## rhombohedral MgHg3S2Se2 (space group R3m)
DFT-PBEsol results
bulk modulus K: 54 GPa

## monoclinic Ba5SnS6 (space group C2/m)
DFT-PBEsol results
remark: doubtful
electron effective mass m*: 0.45 m0

## monoclinic HfPt2Se6 (space group C2/m)
DFT-HSE06 results
remark: doubtful: it includes the strain energy of another functional's geometry
formation energy per atom: -0.80 eV per atom

## orthorhombic Zr2N2Te (space group Immm), +2% biaxial strain parallel to (001)
PET-OMat-S (machine-learned potential) results
E(ε) − E(0): 11.38 meV per atom
mean in-plane stress σ∥ (positive = tensile): 4.533 GPa

## tetragonal NiTeO (space group P4/nmm)
PET-OMat-S (machine-learned potential) results
remark: doubtful: it relaxed to a cell whose proportions differ from the given one's by over 8%
GH: 25.24 GPa
Young's modulus (Voigt–Reuss–Hill average): 65.96 GPa
C11: 160.6 GPa
C12: 103.7 GPa
C13: 28.12 GPa
C33: 39.09 GPa

## tetragonal UIn (space group P4/mmm)
DFT-r2SCAN results
N(E) within ~0.2 eV of EF: 1.500 states/eV per atom
mean Fermi velocity ⟨vF⟩: 3.271 10⁵ m/s
electron spin polarization in an energy window around EF: 27.96 %

## tetragonal AuInS2 (space group P42/m)
DFT-r2SCAN results
formation energy per atom: -0.48 eV per atom

## columbite-type SnO2, +2.4% strain along the [001] axis, no transverse cell relaxation
LAK results
E_onset (α = 10 μm⁻¹): 4.277 eV
R at 589 nm: 11.54 %
refractive index n (λ = 589 nm): 2.029
Im(ñ) at 589 nm: 0.003
refractive index n (λ = 193 nm): 2.184
Im(ñ) at 193 nm: 0.482
measured: unstrained SnO2 (P42/mnm): refractive index = 2 (at 589 nm)

## orthorhombic CrSiO3 (space group Pmma), constrained to the ZnSiO3 lattice
r2SCAN+rVV10 results
direction-averaged hole mass mh (harmonic mean): 2.134 m0
highest spin moment of any atom: 3.688 μ_B

## tetragonal NbPt6Ga (space group P4/mmm)
DFT-PBEsol results
bulk modulus K: 260 GPa

## trigonal Ga2Al2As3Sb (space group P3m1)
DFT (LDA) results
atomic volume: 23.9 Å³ per atom

## orthorhombic Cs3RbSe2 (space group Fmmm)
HISS+SOC results
calculated band gap: 2.81 eV

## tetragonal KNa2VSe4 (space group I-42m)
N12-SX results
calculated band gap: 1.95 eV

## ScAg5 (space group C2/m), +1% biaxial strain in the (010) plane
DFT-r2SCAN results
calculated band gap: 0.00 eV

## CCl3F3Si (space group C2/m), +1.6% uniaxial strain along [100]
SevenNet-l3i5+D3(BJ) (machine-learned potential) results
atomic volume: 21.7 Å³ per atom
measured: unstrained CCl3F3Si (C2/m): volume = 21.24 Å³/atom (diffraction)

## cubic AlN (space group Fm-3m)
TASK results
calculated Eg (direct): 7.652 eV
measured: AlN (F-43m): smallest direct gap = 5.93 eV (film, spectroscopic ellipsometry)

## monoclinic PbGeAs2O8 (space group C2/m)
revTPSS results
remark: doubtful
direction-averaged hole mass mh (harmonic mean): 1.780 m0

## tetragonal NiAuCuIn (space group P42/mmc)
DFT-r2SCAN results
ρ_calc: 12.18 g/cc
average distance from each atom to its closest neighbor: 2.684 Å

## monoclinic Cs2Hg2Br2I3Cl (space group Pm), +1.6% strain along the [001] axis, no transverse cell relaxation
DFT-r2SCAN results
remark: doubtful: the cell may not be fully relaxed
direction-averaged hole mass mh (harmonic mean): 1.878 m0

## tetragonal In8N7Sb (space group P-4m2)
PET-OMAD-S (machine-learned potential) results
formation energy per atom: 0.14 eV per atom

## trigonal Sr2In6Cd (space group P-3m1)
DFT (LDA) results
N(E) within ~0.2 eV of EF: 0.441 states/eV per atom

## LaY2Sc3O9 (space group Cm)
DFT-PBEsol results
formation energy per atom: -3.54 eV per atom

## tetragonal FeCo4In5 (space group P4/mmm), -0.8% uniaxial strain parallel to [110]
SevenNet-l3i5 (machine-learned potential) results
E(ε) − E(0): 0.211 meV per atom
uniaxial stress (tension positive): -0.528 GPa

## monoclinic Y2ScGaN4 (space group C2/m)
DFT (LDA) results
formation energy per atom: -1.66 eV per atom